First-principles data

Ag2S3 (#166) by r2SCAN+D4 -> mean atomic volume 17.6 Å^3/atom
ramsdellite-type titanium dioxide by r2SCAN+D3(BJ) -> mean atomic volume 11.1 Å^3/atom; vs experimental value: volume 11.43 Å³/atom (diffraction)